[EAM (force field)] Co₆Pd₅Ni (Immm) (remark: doubtful: it relaxed to a cell whose proportions differ from the given one's by over 8%): cell volume per atom = 12.9 A^3/atom
[MACE-MPA-0+D3(BJ) (machine-learned potential)] Bi₄Sb₂Se₃ (P3̄m1): min. optical phonon freq. at Γ (imag. as negative) = 25.75 cm^-1
[HSE06] strontium zirconium trioxide (Cmcm): cell volume per atom = 13.9 A^3/atom; vs expt.: SrZrO3 (Pnma): volume = 13.79 Å³/atom (diffraction)
[r²SCAN] ordered Mg₀.₄Hg₀.₆S₀.₂Se₀.₈ (R3m): cell volume per atom = 27.5 A^3/atom
[optB86b-vdW] Li₄CoN₂ (Immm): magnetic moment per atom = 0.26 μB per atom
[HSE06+D3(BJ)] C₈H₅ClN₄ (P1̄): calculated minimum direct band gap = 3.968 eV
[rev-vdW-DF2+SOC] H2CoO2, sheet, spins parallel: magnetic moment per atom = 0.60 μB per atom
[vdW-DF2] Zr₃V (Cmcm), with the lattice vectors of Nb₃V: N(E) within ~0.2 eV of EF = 1.243 states/eV per atom
[LDA] V₄InC₂As (P6̄m2): N(E) within ~0.2 eV of EF = 0.649 states/eV per atom
[SCAN] Ba₂TlSbO₆ (P4/mmm), ordered, space group P4/mmm, 33% unlike pairs: calculated energy band gap = 0.00 eV
[r²SCAN] ordered ZnS₀.₇₅Te₀.₂₅ (R3m), under 2 GPa pressure: cell volume per atom = 21.1 A^3/atom
[PBEsol+SOC] CaRh2O6 (P-31m), on the lattice of SrRh2O6: magnetic moment per atom = 0.26 μB per atom